Ba2In2O5 in Ima2, -2% uniaxial strain along [100] by PET-OMat-S (machine-learned potential) → V/N 17.6 Å3/atom; vs experiment: unstrained Ba2In2O5 (Ima2): volume 16.97 Å³/atom (diffraction)
WPt6Al6 in Cm by GGA-PBEsol → V/N 15.9 Å3/atom
HfZr₄NbN₆ (hafnium zirconium niobium nitride) in No. 8 by r2SCAN meta-GGA → density of states within about 0.4 eV of the Fermi energy 0.340 states/eV per atom
ZnGeN₂ in No. 160, ε_[0001] = -2%, uniaxial by GGA-PBEsol → strain energy 4.245 meV/atom, uniaxial stress (tension positive) -5.756 GPa
Y4BiAsO4 in C2/m, -4.5% uniaxial strain along [010] by GGA-PBEsol → a 13.60 angstrom, lattice constant b 3.638 angstrom, c lattice constant 7.739 angstrom, D_calc 6.351 g/cc, average distance from each atom to its closest neighbor 2.417 angstrom, shortest As nearest-neighbour distance 3.351 angstrom
Ge₃Si₃N₈ in No. 6, ε_[100] = +3%, uniaxial by CHGNet 0.3.0 (machine-learned potential) → V/N 11.8 Å3/atom
In₂SeS in No. 6, ε_[100] = -1%, uniaxial by PBE+D3(BJ) (remark: doubtful) → mean electronic dielectric constant ε_∞ 7.758, polarization-averaged long-wavelength refractive index 2.785
Hf3NbFe8 in P3m1 by LAK → density of states within about 0.4 eV of the Fermi energy 0.520 states/eV per atom, DOS spin polarization near E_F 17.83 %, maximum atom-resolved spin moment 2.629 Bohr magnetons
Y2Al2GeSi in C2/m, +1.5% biaxial strain in the (100) plane by GGA-PBE → V/N 20.6 Å3/atom
Sc₂O₃ (scandium oxide) in No. 164 by SevenNet-l3i5+D3(BJ) (machine-learned potential) → V/N 11.1 Å3/atom; vs experiment: Sc2O3 (Ia-3): volume 11.92 Å³/atom (diffraction)
Li₂TaNbO₆ (lithium tantalum niobium oxide) in No. 83, under 20 GPa by HSE06@PBE → calculated E_gap 4.01 eV
NaLiC₂ (sodium lithium carbide) in No. 44, under biaxial strain of +3% in the (010) plane by GGA-PBE (remark: doubtful) → a 4.162 angstrom, shortest Li nearest-neighbour distance 2.257 angstrom, longest center-to-vertex distance in the Li coordination polyhedron 2.257 angstrom